{"formula": "GaIr3YGd", "sg": "R3m, rhombohedral", "case": "12 GPa", "xc": "DFT (PBEsol)", "change in volume [%]": -5.753}
{"formula": "In3N2P", "sg": "I-4m2, tetragonal", "xc": "HSE06 hybrid DFT", "lowest optical phonon at the zone centre (negative if imaginary) [cm⁻¹]": 77.33}
{"formula": "Mo2P3", "sg": "P-6m2, hexagonal", "xc": "OFR2", "volume [Å³ per atom]": 15.5}
{"formula": "Sn2ZnY", "sg": "P4/nmm, tetragonal", "xc": "SevenNet-0 (machine-learned potential)", "lowest optical phonon at the zone centre (negative if imaginary) [cm⁻¹]": 17.24}
{"formula": "chalcopyrite GaLiSe2", "xc": "RS-DDH", "calculated band gap [eV]": 3.47, "experiment": "band gap 3.4 eV (powder, optical band gap)"}
{"formula": "Cr3Si", "sg": "Fm-3m, cubic", "case": "ε = +1.6% along [001], all other strain components zero", "xc": "r2SCAN meta-GGA", "remark": "doubtful", "lowest optical phonon at the zone centre (negative if imaginary) [cm⁻¹]": 200.8}
{"formula": "CoRu4Mo", "sg": "R3, rhombohedral", "case": "under biaxial strain of +1.6% in the (0001) plane", "xc": "r2SCAN meta-GGA", "strain normal to the (0001) plane [%]": -1.124}
{"formula": "Nb3Li2NaO6", "sg": "Cm, monoclinic", "xc": "HSE06 hybrid DFT", "calculated band gap [eV]": 2.42}
{"formula": "Fe2CoPb", "sg": "F-43m", "xc": "HSE06 hybrid DFT", "formation energy [eV per atom]": 0.26}
{"formula": "ZnRb2O2", "sg": "Ibam, orthorhombic", "xc": "DFT (PBEsol)", "remark": "doubtful", "hole mass (harmonic mean over directions) [m_e]": 5.247}
{"formula": "ZrAl2BaO6", "sg": "P-3m1, trigonal", "xc": "r2SCAN meta-GGA", "formation energy [eV per atom]": -3.14}
{"formula": "Al2ZrO5", "sg": "Cmcm", "xc": "r2SCAN meta-GGA", "formation energy [eV per atom]": -3.37}
{"formula": "Ba3P2O2Te6", "sg": "P-3m1", "xc": "r²SCAN+rVV10", "formation energy [eV per atom]": -1.36}
{"formula": "In4AsSb3", "sg": "Pmm2, orthorhombic", "xc": "r²SCAN+D4", "volume [Å³ per atom]": 33.1}
{"formula": "ScGaN2", "sg": "Cm", "xc": "DFT (PBEsol)", "formation energy [eV per atom]": -1.11}
{"formula": "AuAgK6O2", "sg": "P-6m2, hexagonal", "xc": "SevenNet-0 (machine-learned potential)", "volume [Å³ per atom]": 33.2}
{"formula": "Al2RhMo5", "sg": "P-4m2, tetragonal", "xc": "r2SCAN meta-GGA", "resistivity from phonons at 300 K (in the basal plane) [μΩ cm]": 37.86, "resistivity from phonons at 300 K (along c) [μΩ cm]": 43.43, "electron-phonon coupling constant λ": 0.620, "electrons' mean free path at 300 K [nm]": 3.476}
{"formula": "SnMnNa2STe3", "sg": "Cm, monoclinic", "xc": "PET-OMat-S (machine-learned potential)", "bulk modulus [GPa]": 20}
{"formula": "MgCdS2", "sg": "Pmn21, orthorhombic", "case": "uniaxial strain ∥ [001]: +1.2%", "xc": "CHGNet 0.3.0+D3(BJ) (machine-learned potential)", "volume [Å³ per atom]": 23.7}
{"formula": "Rh4Mg3CaN4", "sg": "I-42m, tetragonal", "xc": "AM05", "volume [Å³ per atom]": 13.9}
{"formula": "ZnCoSr2O2Se2", "sg": "P3m1, trigonal", "case": "uniaxial strain ∥ [11-20]: -1.5%", "xc": "r²SCAN+rVV10", "remark": "not the ground state", "net magnetic moment [μB per atom]": 0.38}
{"formula": "MgCa4Te2S3", "sg": "Imm2, orthorhombic", "xc": "HSE06 hybrid DFT", "formation energy [eV per atom]": -1.88}
{"formula": "Ir4P4TeS3", "sg": "R3", "xc": "PET-OMat-S (machine-learned potential)", "volume [Å³ per atom]": 16.3}
{"formula": "NbS2", "sg": "P63/mmc, hexagonal", "case": "using the NbSe2 cell parameters", "xc": "optB86b-vdW", "density of states within about 0.4 eV of the Fermi level [states/eV per atom]": 0.662}
{"formula": "Cr3Ge", "sg": "Pm-3n, cubic", "case": "under biaxial strain of -1.5% in the (111) plane", "xc": "HSE06 hybrid DFT", "calculated band gap [eV]": 0.00, "experiment": "unstrained Cr3Ge (A15, Pm-3n): band gap 0 eV (a metal, no gap)"}
{"formula": "TiHfCa2Sb4", "sg": "P2/m, monoclinic", "xc": "MACE-MPA-0 (machine-learned potential)", "bulk modulus [GPa]": 50}
{"formula": "PtFe", "sg": "Amm2, orthorhombic", "xc": "MACE-MPA-0 (machine-learned potential)", "lowest optical phonon at the zone centre (negative if imaginary) [cm⁻¹]": 81.32}
{"formula": "Mn5FeAl3", "sg": "Fmm2", "xc": "PET-OMat-S (machine-learned potential)", "transverse speed of sound in a polycrystal [km/s]": 4.324, "elastic Debye temperature [K]": 631.5}
{"formula": "SnZnMg", "sg": "P63/mmc, hexagonal", "xc": "PET-OMAD-S (machine-learned potential)", "volume [Å³ per atom]": 20.0}
{"formula": "Ga4AlNPAs3", "sg": "Cm, monoclinic", "xc": "HSE06 hybrid DFT", "hole mass (harmonic mean over directions) [m_e]": 0.333, "energy of mixing from Ga5NPAs3 and Al5NPAs3 in the Cm structure [meV/atom]": 27.45}
{"formula": "Al2CoSi", "sg": "P63/mmc, hexagonal", "xc": "rMS-RPBEl", "density of states within about 0.2 eV of the Fermi level [states/eV per atom]": 0.385}
{"formula": "MoYN3", "sg": "Ama2, orthorhombic", "xc": "DFT-LDA", "calculated smallest direct gap [eV]": 1.212}